Simulation summary

rhombohedral K4ZnBi2 (R-3m), temperature: 300 / r2SCAN+rVV10 / lattice thermal conductivity κL in the c direction at 300 K from the phonon BTE with the r2SCAN functional 0.78 W m-1 K-1
(01-12)-oriented rhombohedral AuGaO2 surface (R-3m) / DFT (r2SCAN) / ionization potential (IP) 4.92 eV
hexagonal YGa2 (P6/mmm) / DFT (r2SCAN) / bulk resistivity at room temperature 27.7 μΩ·cm; vs measured: YGa2 (P6/mmm): resistivity = 48 μΩ cm (film, 295 K, four-probe)
Cd4SeS3 (P-43m) / DFT (r2SCAN) / mean atomic volume 26.2 A^3/atom
cubic LiNbIr6 (Fm-3m) / DFT (r2SCAN) / mass per unit volume 18.20 g/cc / signed distance to the hull of all other phases (positive above) 158 meV/atom / crystal binding energy relative to isolated atoms 6.63 eV atom⁻¹ / Fermi-level density of states 0.99 per eV per atom
cubic MgNi2Si (Fm-3m) / DFT (PBEsol) / mass per unit volume 6.00 g/cc / signed distance to the hull of all other phases (positive above) 131 meV/atom / Fermi-level density of states 0.48 per eV per atom
(101)-oriented tetragonal Be3SiAs2Se2 surface (P-4m2) / DFT (r2SCAN) (remark: may be polar) / surface energy σ 0.92 J/m2
tetragonal Li2BaSnS4 (I-42m) / an independent-particle absorption spectrum (r2SCAN+rVV10, shifted to HSE06's gap) / calculated offset of the absorption edge above Eg 0.53 eV / birefringence at 589 nm 0.022 / real refractive index (589 nm) 2.26
Pd12O6BrCl11 (P21) / DFT (r2SCAN) / magnetization M 0.00 Bohr magnetons per atom
LiCa5BiS2F10 (I4mm), (103) surface / DFT (r2SCAN) / surface energy σ 0.56 J/m2
orthorhombic TlBiO2 (Pbcm) / r2SCAN with the gap of HSE06, with independent particles / film extinction coefficient at 248 nm 1.59 / index of refraction of the film at 248 nm 2.54
TlPbCo2GeO4(PO4) (P21) / r2SCAN+U / magnetization M 0.00 Bohr magnetons per atom
(10-11)-oriented hexagonal Ni3Pt surface (P6_3/mmc) / DFT (r2SCAN) / surface energy σ 2.14 J/m2
trigonal ThMgAsN (P3m1) / hybrid DFT (HSE06) / highest principal lattice thermal conductivity at 300 K from the Peierls–Boltzmann equation with the HSE06 hybrid functional 11.57 W m-1 K-1
LiYbH3 (Pnma) / DFT (r2SCAN) / magnetization M 0.00 Bohr magnetons per atom
Tl2LuSc5Te10 (C2/m), temperature: 300 / Boltzmann equation in r2SCAN / average lattice thermal conductivity at 300 K (r2SCAN) 0.41 W m-1 K-1 / 300 K lattice thermal conductivity (LTC) in the lowest-κ direction from r2SCAN Boltzmann transport calculations 0.22 W m-1 K-1 / ratio of κL in the most conductive direction to that in the least conductive at 300 K (Boltzmann transport, r²SCAN) 2.92 / r2SCAN Boltzmann-equation mean phonon linewidth relative to frequency at 300 K 5.89 % / fraction of the phonon thermal conductivity carried by interband tunneling at 300 K (r2SCAN BTE) 38.17 %